compound, symmetry, system, method, remark, result, measured
SSeZr, "P4̄m2, No. 115", "uniaxial [100] strain of +1%, laterally clamped", HSE06 hybrid DFT, -, calculated minimum direct energy gap 0.761 eV, -
Al₂As₇Ga₅InSb, "Pm, No. 6", uniaxially strained by -1% along [001], HSEsol, -, calculated minimum direct energy gap 0.405 eV, -
MgZn2SSe2, Imm2, -, DFT-LDA, -, calculated minimum direct energy gap 1.493 eV, -
BaCa₄O₆Sr, "C2/m, No. 12", -, HSE06 hybrid DFT, -, calculated minimum direct energy gap 4.585 eV, -
SiO2, Ia-3d, -, HSE06 hybrid DFT, -, calculated minimum direct energy gap 7.419 eV, "SiO2 (P42/mnm): optical gap = 8.75 eV (single crystal, 290 K, optical absorption threshold)"
Ag2SnWO6, R3, -, DFT (PBEsol), -, calculated minimum direct energy gap 1.178 eV, -
GeHgLi₂S₂Se₂, "Fmm2, No. 42", -, GW (G₀W₀@r²SCAN), -, calculated minimum direct energy gap 2.538 eV, -
BiCsO₅Sr₂, "Immm, No. 71", cell parameters taken from RbSr₂BiO₅, HSE06 hybrid DFT, -, calculated minimum direct energy gap 3.001 eV, -
Rb₂Se₅Si₂, "C2/c, No. 15", -, evGW0@r²SCAN, -, calculated minimum direct energy gap 4.388 eV, -
Pb₄S₄SnTe, "I4mm, No. 107", uniaxially strained by +0.5% along [100], HSE06 hybrid DFT, -, calculated minimum direct energy gap 0.929 eV, -
F₆GaH₆InN₂, "Cm, No. 8", "under biaxial strain of +2% in the (001) plane, other dimensions fixed", HSE06@PBE, -, calculated minimum direct energy gap 6.696 eV, -
CdMg₂Te₄Zn, "Pm, No. 6", -, MN12-SX, -, calculated minimum direct energy gap 2.116 eV, -
Cd₃S₆Se₂Zn₅, "P3m1, No. 156", -, HSE06 hybrid DFT, -, calculated minimum direct energy gap 1.839 eV, -
Cu2CdGeS2Te2, Fmm2, -, HSE06 hybrid DFT, -, calculated minimum direct energy gap 0.858 eV, -
Ba₂LaNbO₆, "C2/m, No. 12", uniaxially strained by -1.5% along [010], HSE06 hybrid DFT, -, "calculated minimum direct energy gap 4.745 eV; strain energy 1.814 meV per atom; uniaxial stress (+ tensile, − compressive) -2.239 GPa", -
AsGa₃In₃NP₄, "P1, No. 1", (010) plane strained biaxially by +1.5%, HSE06 hybrid DFT, -, calculated minimum direct energy gap 0.862 eV; strain energy 4.730 meV per atom; avg. in-plane stress (+ = tension) 2.330 GPa, -
BrCa₄ClH₆, "C2/m, No. 12", uniaxially strained by -1.5% along [010], HSE06 hybrid DFT, -, "calculated minimum direct energy gap 2.825 eV; strain energy 0.756 meV per atom; uniaxial stress (+ tensile, − compressive) -1.015 GPa", -
SeSr₄Te₃, "Cmmm, No. 65", uniaxially strained by +1.2% along [100], HSE06 hybrid DFT, -, "calculated minimum direct energy gap 2.455 eV; hole effective mass mh* harmonically averaged over directions 0.402 m0; strain energy 0.741 meV per atom; uniaxial stress (+ tensile, − compressive) 0.595 GPa", -
Cd₂HgSe₂Te, "Cm, No. 8", -, mTASK, -, calculated minimum direct energy gap 1.064 eV, -
CdMg₄S₆Zn, "P2/m, No. 10", pressurized to 4 GPa, DD-RSH-CAM, -, calculated minimum direct energy gap 3.360 eV, -
AsCu₂K₄Sb, "Amm2, No. 38", uniaxially strained by -2% along [100], rev-vdW-DF2, -, calculated minimum direct energy gap 1.208 eV, -
CdHgS2, Pna21, -1.5% biaxial strain in the (001) plane, PBEsol+D3(BJ), -, calculated minimum direct energy gap 0.218 eV, -
MgZnGeSiAs4, I-4, +1.2% uniaxial strain along [110], DFT-LDA, -, calculated minimum direct energy gap 0.689 eV, -
C₄H₁₀Cl₂N₁₀Zn, "C2/c, No. 15", -, HSE06+D3, -, calculated minimum direct energy gap 5.786 eV, -
Mo₃Se₈W, "P6̄m2, No. 187", -, HSE06+D3(BJ), -, calculated minimum direct energy gap 1.750 eV, -
Bi₂O₆Sr, "P3̄1m, No. 162", "uniaxial [112̄0] strain of +3%, laterally clamped", DFT-LDA, -, calculated minimum direct energy gap 1.271 eV, -
BeHg₃S₂Se₂, "Cmm2, No. 35", -, PBEsol+D3, doubtful: the gap is so narrow that the bands may be crossed or inverted, calculated minimum direct energy gap 0.248 eV, -
MgO₆Sn₅, "P4mm, No. 99", pressurized to 3 GPa, HSE06@PBE, -, calculated minimum direct energy gap 2.073 eV, -
Cd₂S₃Se₃Zn₄, "P1, No. 1", -, HSE06 hybrid DFT, -, calculated minimum direct energy gap 2.341 eV, -
wurtzite-derived Mg₂N₃P, -, (100) plane strained biaxially by +1.2%, DD-r²SCANH, -, calculated minimum direct energy gap 6.797 eV, -
C6H22Br4N2Sn, P-1, on the lattice of C6H22Cl4N2Sn, DFT-LDA, -, calculated minimum direct energy gap 3.971 eV, -
cubic potassium metatantalate, -, -, HSE06 hybrid DFT, -, calculated minimum direct energy gap 4.235 eV, "smallest direct gap = 4.35 eV (single crystal, spectroscopic ellipsometry)"